DFT results

Q: What does r2SCAN give for a neutral N interstitial in MgIn₅Se₈ [I4̄m2] (28-atom supercell, referenced to the pure elements)?
A: The formation energy E_f is 2.22 eV.

Task: estimate the r2SCAN result for Cu at the vanadium position in CsCl-type VRu (6.25% Cu-doped).
Answer: lattice constant a 2.983 angstrom, average bond length at the dopant site (8 nearest neighbors) 2.626 angstrom and lattice volume change on a per-atom basis -0.357 %

Q: What does optB86b-vdW give for Nb₂Ir₉Rh [P4/mmm]?
A: The enthalpy of formation is -0.40 eV/atom.

Task: estimate the GFN1-xTB (tight binding) result for Nb₅PdSe₈ [Pm] (far configuration).
Answer: density of states N(E) averaged over approximately E_F ± 0.4 eV 1.095 states/eV per atom

Q: What does PET-MAD-S 1.6 (machine-learned potential) give for BaAg₂Zn₂ [I4/mmm]?
A: The minimum optical phonon frequency ω_min at the Γ point (imaginary modes negative) is 51.42 cm^-1.

Task: estimate the PBEsol result for Ca substituting for La in La4Rh [I41/amd] (1 in 24).
Answer: density of states N(E) averaged over approximately E_F ± 0.4 eV 1.257 states/eV per atom

Task: estimate the r2SCAN result for a neutral S vacancy (site 1 of 3) in MgZn5S3Te3 [P3m1] (36-atom cell).
Answer: average outward displacement of the defect's nearest neighbors 0.096 angstrom and maximum atomic displacement in the host lattice 0.795 angstrom

Task: estimate the r2SCAN+SOC result for a (100)-oriented BaPdSiGe₂ surface [I4mm] (film thickness 6.8 Å).
Answer: theoretical band gap E_g 0.00 eV

Q: What does HSE06 give for the (100) surface of SrZn3 [C2/m] (6.1 Å film)?
A: The theoretical band gap E_g is 0.00 eV.

Task: estimate the HSE06 result for a (112̄0)-oriented Pd₂Cu₇ surface [P3̄1m] (film thickness 4.5 Å) (remark: doubtful).
Answer: density of states N(E) averaged over approximately E_F ± 0.2 eV 0.170 states/eV per atom

Q: What does r2SCAN give for P at the As position (3-fold site) in SrAs₃ [C2/m] (site fraction 1/48)?
A: The lattice constant a is 9.647 angstrom, the b lattice parameter is 7.714 angstrom, the c is 5.931 angstrom, the average bond length at the dopant site (3 nearest neighbors) is 2.346 angstrom and the lattice volume change on a per-atom basis is -0.274 %.

Q: What does HSE06 give for a (100)-oriented Rh2O3(II)-type Ga₂O₃ surface (film thickness 11.0 Å)?
A: The EA is 3.47 eV.
In experiments on Ga2O3 (C2/m), the electron affinity is 4 eV (single crystal, (100) face, photoemission spectroscopy).

Task: estimate the PBEsol result for a (001)-oriented In₂S₂Se surface [C2/c] (film thickness 14.9 Å).
Answer: IP 6.38 eV

Task: estimate the r2SCAN+rVV10 result for a (100)-oriented HfRuPdGa surface [I4̄m2] (film thickness 8.4 Å).
Answer: vacuum work function 4.25 eV

Q: What does PBEsol give for YSc4Ir5 [P4/mmm]?
A: The minimum optical phonon frequency ω_min at the Γ point (imaginary modes negative) is 47.05 cm^-1.

Task: estimate the r2SCAN result for Ga at the Al position (site 2 of 2) in Fe₄Al₃Ge [P4/mmm] (site fraction 1/12) (remark: doubtful: the cell isn't fully relaxed).
Answer: ΔE_sub -0.40 eV

Q: What does r2SCAN give for a neutral vacant Sr site in Sr₂ZrTiO₆ [I4/m] (calculated in a cell of 30 atoms)?
A: The total magnetization of the cell is 1.997 μB and the highest spin moment of any atom is 0.150 μB.

Q: What does rMS-RPBEl give for a neutral vacant Ca site in CaPtAs [P6̄m2] (calculated in a cell of 24 atoms) (remark: doubtful)?
A: The density of states N(E) averaged over approximately E_F ± 0.4 eV is 0.449 states/eV per atom.

Task: estimate the r2SCAN result for a (010)-oriented alpha-Nb₂C surface [Pnma] (film thickness 7.7 Å).
Answer: density of states N(E) averaged over approximately E_F ± 0.2 eV 0.632 states/eV per atom

Q: What does HSE06 give for the (110) surface of K2LiGaAs2 [Cmce] (9.6 Å film)?
A: The theoretical band gap E_g is 1.55 eV.

Q: What does r2SCAN give for ScMnCo₂C [P2/m]?
A: The density of states N(E) averaged over approximately E_F ± 0.4 eV is 0.629 states/eV per atom, the spin polarization around the Fermi energy is -9.55 % and the highest spin moment of any atom is 2.265 μB.

Q: What does HSE06 give for Y5Ir4Ni [P4/mmm]?
A: The density of states N(E) averaged over approximately E_F ± 0.2 eV is 0.301 states/eV per atom.

Task: estimate the r2SCAN result for a neutral vacant Ga site (site 4 of 5) in In₂Ga₅Sb₇ [R3m] (42-atom supercell, referenced to the pure elements) (remark: doubtful).
Answer: formation energy E_f 2.48 eV

Task: estimate the BEEF-vdW result for Pb at the Tl position in HCuTlSeO₅ [P2₁/m] (site fraction 1/4) (remark: not the ground state).
Answer: theoretical largest energy gap near the Fermi level 0.671 eV and theoretical HOMO-LUMO energy gap ΔE_HL 0.000 eV